O4 Si1 Sn1 (No. 65), (010) surface, 6.4 Å thick | HSE06@PBE | valence band maximum below the vacuum level 8.87 eV
W2Mo (Fmmm), (010) surface, 4.5 Å film | EAM (force field) | E<sub>surf</sub> 2.42 J/m²
titanium hafnium selenide (TiHfSe<sub>4</sub>) (No. 164), point defect Bi<sub>Hf</sub>, on 1 of 4 sublattice sites | LDA (remark: doubtful: it includes the strain energy of another functional's geometry) | substitutional energy 4.53 eV
sodium wolframate (Na<sub>2</sub>WO<sub>4</sub>) (No. 227), neutral point defect Na<sub>W</sub>, supercell of 56 atoms | GGA-PBEsol | mean outward NN displacement Δr around the defect 0.370 angstrom | greatest distance moved by any host atom 0.370 angstrom
magnesium zinc oxide (MgZn<sub>3</sub>O<sub>4</sub>) (No. 38), (010) surface, 11.7 Å thick | HSE06@PBE (remark: doubtful: the k-points may have missed a band edge, or a crossing of bands) | computed E<sub>g</sub>^dir 0.243 eV; vs experiment: Mg0.25Zn0.75O (alloy, wurtzite, P63mc): band gap = 3.8 eV (film, 300 K, optical absorption)
Heusler MnNi2Ge (Fm-3m), (110) surface, 4.1 Å film | GGA-PBE | DOS near E<sub>F</sub> (about ±0.2 eV) 0.689 states/eV per atom | spin polarization P close to the Fermi level -8.54 % | highest spin moment of any atom 3.792 μB
magnesium zinc oxide (Mg<sub>3</sub>Zn<sub>2</sub>O<sub>5</sub>) (No. 12) | rigid-ion Morse (force field) | atomic volume 9.3 Å^3/atom
CuAu-I AlGaAs<sub>2</sub> | GGA-PBE | atomic volume 23.6 Å^3/atom